Computed values

We ran Boltzmann equation in PET-MAD, on a structure that the potential relaxed and DFT didn't on ordered Hg₀.₂₅Cd₀.₅Zn₀.₂₅S (P4̄2m) (temperature: 300) and found that its direction-averaged lattice thermal conductivity at room temperature from the phonon BTE with a machine-learning interatomic potential is 1.74 W m⁻¹ K⁻¹, its MLIP-BTE lattice thermal conductivity κL in the best-conducting direction at room temperature is 1.81 W m⁻¹ K⁻¹, its lattice contribution to the thermal conductivity at room temperature, minimized over direction (Boltzmann equation, ML interatomic potential) is 1.71 W m⁻¹ K⁻¹, its ratio of κL along the most conductive direction to that along the least conductive at room temperature (Boltzmann transport, ML interatomic potential) is 1.06, its directionally averaged lattice thermal conductivity κL of the isotopically pure crystal at room temperature from the phonon BTE with an ML potential is 1.77 W m⁻¹ K⁻¹ and its mode-averaged relative phonon linewidth ⟨Γ/ω⟩ (MLFF + BTE, 300 K) is 2.67 %.
We ran Boltzmann equation in PET-MAD, on a structure that the potential relaxed and DFT didn't on Ir₂SnSe₃ (P2₁) (temperature: 300) and found that its direction-averaged lattice thermal conductivity at room temperature from the phonon BTE with a machine-learning interatomic potential is 9.04 W m⁻¹ K⁻¹, its MLIP-BTE lattice thermal conductivity κL in the best-conducting direction at room temperature is 9.36 W m⁻¹ K⁻¹, its lattice contribution to the thermal conductivity at room temperature, minimized over direction (Boltzmann equation, ML interatomic potential) is 8.59 W m⁻¹ K⁻¹, its ratio of κL along the most conductive direction to that along the least conductive at room temperature (Boltzmann transport, ML interatomic potential) is 1.09, its directionally averaged lattice thermal conductivity κL of the isotopically pure crystal at room temperature from the phonon BTE with an ML potential is 9.29 W m⁻¹ K⁻¹ and its mode-averaged relative phonon linewidth ⟨Γ/ω⟩ (MLFF + BTE, 300 K) is 0.51 %.
When PdCuO₂ (Pmna) (temperature: 300) is calculated with Boltzmann equation in PET-MAD, on a structure that the potential relaxed and DFT didn't, the direction-averaged lattice thermal conductivity at room temperature from the phonon BTE with a machine-learning interatomic potential is 35.61 W m⁻¹ K⁻¹, the MLIP-BTE lattice thermal conductivity κL in the best-conducting direction at room temperature is 37.78 W m⁻¹ K⁻¹, the lattice contribution to the thermal conductivity at room temperature, minimized over direction (Boltzmann equation, ML interatomic potential) is 32.05 W m⁻¹ K⁻¹, the ratio of κL along the most conductive direction to that along the least conductive at room temperature (Boltzmann transport, ML interatomic potential) is 1.18, the directionally averaged lattice thermal conductivity κL of the isotopically pure crystal at room temperature from the phonon BTE with an ML potential is 37.17 W m⁻¹ K⁻¹ and the mode-averaged relative phonon linewidth ⟨Γ/ω⟩ (MLFF + BTE, 300 K) is 0.93 %.
We ran Boltzmann equation in PET-MAD, on a structure that the potential relaxed and DFT didn't on CuAsS (Pnma) (temperature: 300) and found that its direction-averaged lattice thermal conductivity at room temperature from the phonon BTE with a machine-learning interatomic potential is 7.50 W m⁻¹ K⁻¹, its MLIP-BTE lattice thermal conductivity κL in the best-conducting direction at room temperature is 9.22 W m⁻¹ K⁻¹, its lattice contribution to the thermal conductivity at room temperature, minimized over direction (Boltzmann equation, ML interatomic potential) is 5.98 W m⁻¹ K⁻¹, its ratio of κL along the most conductive direction to that along the least conductive at room temperature (Boltzmann transport, ML interatomic potential) is 1.54, its directionally averaged lattice thermal conductivity κL of the isotopically pure crystal at room temperature from the phonon BTE with an ML potential is 7.54 W m⁻¹ K⁻¹ and its mode-averaged relative phonon linewidth ⟨Γ/ω⟩ (MLFF + BTE, 300 K) is 2.17 %.
When SrVB2O6 (R-3) (temperature: 300, grain: 50) is calculated with Boltzmann equation in PET-OMat, on a structure that the potential relaxed and DFT didn't, the direction-averaged lattice thermal conductivity at room temperature from the phonon BTE with a machine-learning interatomic potential is 4.53 W m⁻¹ K⁻¹, the MLIP-BTE lattice thermal conductivity κL in the best-conducting direction at room temperature is 4.88 W m⁻¹ K⁻¹, the lattice contribution to the thermal conductivity at room temperature, minimized over direction (Boltzmann equation, ML interatomic potential) is 3.83 W m⁻¹ K⁻¹, the ratio of κL along the most conductive direction to that along the least conductive at room temperature (Boltzmann transport, ML interatomic potential) is 1.28, the directionally averaged lattice thermal conductivity κL of the isotopically pure crystal at room temperature from the phonon BTE with an ML potential is 4.57 W m⁻¹ K⁻¹ and the mode-averaged relative phonon linewidth ⟨Γ/ω⟩ (MLFF + BTE, 300 K) is 2.39 %.
We ran Boltzmann equation in PET-MAD, on a structure that the potential relaxed and DFT didn't on HgGa2GeAs4 (I-42m) (temperature: 300, grain: 50) and found that its direction-averaged lattice thermal conductivity at room temperature from the phonon BTE with a machine-learning interatomic potential is 7.12 W m⁻¹ K⁻¹, its MLIP-BTE lattice thermal conductivity κL in the best-conducting direction at room temperature is 7.39 W m⁻¹ K⁻¹, its lattice contribution to the thermal conductivity at room temperature, minimized over direction (Boltzmann equation, ML interatomic potential) is 6.59 W m⁻¹ K⁻¹, its ratio of κL along the most conductive direction to that along the least conductive at room temperature (Boltzmann transport, ML interatomic potential) is 1.12, its directionally averaged lattice thermal conductivity κL of the isotopically pure crystal at room temperature from the phonon BTE with an ML potential is 7.20 W m⁻¹ K⁻¹ and its mode-averaged relative phonon linewidth ⟨Γ/ω⟩ (MLFF + BTE, 300 K) is 1.10 %.
We ran Boltzmann equation in PET-OMat, on a structure that the potential relaxed and DFT didn't on Ir₂MnO₄ (Fd3̄m) (temperature: 300) and found that its direction-averaged lattice thermal conductivity at room temperature from the phonon BTE with a machine-learning interatomic potential is 29.10 W m⁻¹ K⁻¹, its MLIP-BTE lattice thermal conductivity κL in the best-conducting direction at room temperature is 29.10 W m⁻¹ K⁻¹, its lattice contribution to the thermal conductivity at room temperature, minimized over direction (Boltzmann equation, ML interatomic potential) is 29.10 W m⁻¹ K⁻¹, its ratio of κL along the most conductive direction to that along the least conductive at room temperature (Boltzmann transport, ML interatomic potential) is 1.00, its directionally averaged lattice thermal conductivity κL of the isotopically pure crystal at room temperature from the phonon BTE with an ML potential is 29.35 W m⁻¹ K⁻¹ and its mode-averaged relative phonon linewidth ⟨Γ/ω⟩ (MLFF + BTE, 300 K) is 0.35 %.
When CoTlAsO₄ (P2₁) (temperature: 300) is calculated with Boltzmann equation in PET-OMat, on a structure that the potential relaxed and DFT didn't, the direction-averaged lattice thermal conductivity at room temperature from the phonon BTE with a machine-learning interatomic potential is 0.54 W m⁻¹ K⁻¹, the MLIP-BTE lattice thermal conductivity κL in the best-conducting direction at room temperature is 0.73 W m⁻¹ K⁻¹, the lattice contribution to the thermal conductivity at room temperature, minimized over direction (Boltzmann equation, ML interatomic potential) is 0.39 W m⁻¹ K⁻¹, the ratio of κL along the most conductive direction to that along the least conductive at room temperature (Boltzmann transport, ML interatomic potential) is 1.89, the directionally averaged lattice thermal conductivity κL of the isotopically pure crystal at room temperature from the phonon BTE with an ML potential is 0.54 W m⁻¹ K⁻¹ and the mode-averaged relative phonon linewidth ⟨Γ/ω⟩ (MLFF + BTE, 300 K) is 7.19 %.
When FeTe₂ (Pa3̄) (temperature: 300, grain: 50) is calculated with Boltzmann equation in PET-MAD, on a structure that the potential relaxed and DFT didn't, the direction-averaged lattice thermal conductivity at room temperature from the phonon BTE with a machine-learning interatomic potential is 11.78 W m⁻¹ K⁻¹, the MLIP-BTE lattice thermal conductivity κL in the best-conducting direction at room temperature is 11.78 W m⁻¹ K⁻¹, the lattice contribution to the thermal conductivity at room temperature, minimized over direction (Boltzmann equation, ML interatomic potential) is 11.78 W m⁻¹ K⁻¹, the ratio of κL along the most conductive direction to that along the least conductive at room temperature (Boltzmann transport, ML interatomic potential) is 1.00, the directionally averaged lattice thermal conductivity κL of the isotopically pure crystal at room temperature from the phonon BTE with an ML potential is 12.28 W m⁻¹ K⁻¹ and the mode-averaged relative phonon linewidth ⟨Γ/ω⟩ (MLFF + BTE, 300 K) is 0.60 %. In the lab, FeTe2 (Pnnm) shows a thermal conductivity of 3.36 W/(m K) (polycrystal, 300 K, measured total).
When Cu2Al4Si3As8Te (P1) (temperature: 300) is calculated with Boltzmann equation in PET-MAD, on a structure that the potential relaxed and DFT didn't, the direction-averaged lattice thermal conductivity at room temperature from the phonon BTE with a machine-learning interatomic potential is 13.66 W m⁻¹ K⁻¹, the MLIP-BTE lattice thermal conductivity κL in the best-conducting direction at room temperature is 15.46 W m⁻¹ K⁻¹, the lattice contribution to the thermal conductivity at room temperature, minimized over direction (Boltzmann equation, ML interatomic potential) is 11.42 W m⁻¹ K⁻¹, the ratio of κL along the most conductive direction to that along the least conductive at room temperature (Boltzmann transport, ML interatomic potential) is 1.35, the directionally averaged lattice thermal conductivity κL of the isotopically pure crystal at room temperature from the phonon BTE with an ML potential is 13.85 W m⁻¹ K⁻¹ and the mode-averaged relative phonon linewidth ⟨Γ/ω⟩ (MLFF + BTE, 300 K) is 0.66 %.
We ran Boltzmann equation in PET-OMat, on a structure that the potential relaxed and DFT didn't on Ni₃NaK₂O₆ (P1̄) (temperature: 300) and found that its direction-averaged lattice thermal conductivity at room temperature from the phonon BTE with a machine-learning interatomic potential is 2.17 W m⁻¹ K⁻¹, its MLIP-BTE lattice thermal conductivity κL in the best-conducting direction at room temperature is 4.65 W m⁻¹ K⁻¹, its lattice contribution to the thermal conductivity at room temperature, minimized over direction (Boltzmann equation, ML interatomic potential) is 0.78 W m⁻¹ K⁻¹, its ratio of κL along the most conductive direction to that along the least conductive at room temperature (Boltzmann transport, ML interatomic potential) is 5.99, its directionally averaged lattice thermal conductivity κL of the isotopically pure crystal at room temperature from the phonon BTE with an ML potential is 2.21 W m⁻¹ K⁻¹ and its mode-averaged relative phonon linewidth ⟨Γ/ω⟩ (MLFF + BTE, 300 K) is 3.70 %.
We ran Boltzmann equation in PET-MAD, on a structure that the potential relaxed and DFT didn't on Nb₄Hf₄Ba₄AgK₃O₂₄ (P4̄3m) (temperature: 300) and found that its direction-averaged lattice thermal conductivity at room temperature from the phonon BTE with a machine-learning interatomic potential is 3.59 W m⁻¹ K⁻¹, its MLIP-BTE lattice thermal conductivity κL in the best-conducting direction at room temperature is 3.59 W m⁻¹ K⁻¹, its lattice contribution to the thermal conductivity at room temperature, minimized over direction (Boltzmann equation, ML interatomic potential) is 3.59 W m⁻¹ K⁻¹, its ratio of κL along the most conductive direction to that along the least conductive at room temperature (Boltzmann transport, ML interatomic potential) is 1.00, its directionally averaged lattice thermal conductivity κL of the isotopically pure crystal at room temperature from the phonon BTE with an ML potential is 3.60 W m⁻¹ K⁻¹ and its mode-averaged relative phonon linewidth ⟨Γ/ω⟩ (MLFF + BTE, 300 K) is 2.69 %.